Simulation summary

We ran r2SCAN on Sr2ZnIrO6 (space group P21/c) and found that its largest atomic moment is 1.14 μB, its magnetisation is 0.00 T and its lead of parallel spins over the best other order is -42 meV per magnetic atom. We ran r2SCAN on Mg3ScN3 (space group P6_3/mmc) and found that its magnetic moment is 0.0 μB/atom. We ran HSE06 on rock-salt AgBr (space group Fm-3m) and found that its formation energy is -0.5 eV/atom. In the lab, AgBr (Fm-3m) shows a formation enthalpy of -100.4 kJ/mol (298.15 K). When RbLi3BeO3 (space group Cmcm) is calculated with r2SCAN, the density is 3.25 g/cm³, the energy above competing phases is 10 meV/atom and the cohesive energy is 4.33 eV/atom. When EuSe2 (europium diselenide) (space group I4/mcm) is calculated with PBE, the volume is 26 Å³/atom. We ran the Bethe-Salpeter equation (on r²SCAN's bands) on Cs2RbCl3 (space group P-3m1) and found that its binding energy of the lowest singlet exciton by the Bethe-Salpeter equation is 0.834 eV, its height of the first bright exciton above the lowest singlet is 0.000 meV, its separation of the lowest singlet from the first that isn't dark is 0.000 meV, its total oscillator strength of the first bright exciton is 4.80 per nm³, its best-polarised oscillator strength of the first bright exciton is 14.4 per nm³ and its height of the lowest singlet exciton above the lowest triplet is 176.5 meV. We ran PBE on SmTaON2 (space group P212121) (remark: 4f moments left out) and found that its magnetic moment is 0.0 μB/atom. When MgTa2O6 (magnesium ditantalate) (space group P4_2/mnm) is calculated with r2SCAN, the density is 7.81 g/cm³ and the cohesive energy is 6.99 eV/atom. When RbIn2Sn2As5 (space group P-4m2) is calculated with r2SCAN, the volume is 30 Å³/atom. We ran r²SCAN+rVV10 on Cs3CuCl5 (space group C2/c) (remark: the magnetic order is undecided) and found that its largest atomic moment is 0.58 μB, its magnetisation is 0.04 T and its lead of parallel spins over the best other order is 0.0 meV per magnetic atom. When SrCd4 (space group I4/mmm) is calculated with r2SCAN, the density is 6.97 g/cm³, the cohesive energy is 1.46 eV/atom and the states at Fermi level is 0.36 per eV per atom. We ran r2SCAN on KFe2As2 (space group I4/mmm) and found that its formation energy is -0.4 eV/atom. When Ba2YbBiO6 (space group R-3) is calculated with r2SCAN, the computed least direct gap is 0.92 eV. We ran r2SCAN on PbReO3 (space group Pm-3m) and found that its magnetic moment is 0.0 μB/atom. When NbFe (space group Pm-3m) is calculated with r2SCAN, the density is 8.45 g/cm³, the energy above competing phases is 91 meV/atom, the cohesive energy is 5.49 eV/atom and the states at Fermi level is 0.84 per eV per atom. We ran r2SCAN on ScNiAl (space group Cmcm) and found that its shear modulus is 68 GPa and its Young's modulus is 172 GPa. When CaPt2O4 (space group P4_2/mmc) is calculated with PBEsol, the magnetic moment is 0.0 μB/atom. When U2AsP (space group P2/m) is calculated with r2SCAN, the formation energy is -1.3 eV/atom. When LiIrTe2 (space group P-3m1) is calculated with r2SCAN, the magnetic moment is 0.0 μB/atom. When SrFeO3 (strontium ferrate(IV)) (space group C2/m) is calculated with r2SCAN, the magnetic moment is 0.0 μB/atom. In the lab, SrFeO3 (Pm-3m) shows a saturation moment per atom of 0.7 μB (in a saturating field, 4 K, pulsed-field magnetization along [111]). We ran r²SCAN+rVV10 on Ba2CdP2 (space group Cmc2_1) and found that its volume is 30 Å³/atom. We ran r²SCAN+U on CrVO3 (space group R32) and found that its density is 5.04 g/cm³ and its energy above competing phases is 9 meV/atom. We ran HSEsol on K2LiAlP2 (space group P-4m2) and found that its formation energy is -0.7 eV/atom. When LiScSiO4 (space group Cmcm) is calculated with PBE, the density is 3.19 g/cm³, the energy above competing phases is 33 meV/atom and the cohesive energy is 6.19 eV/atom.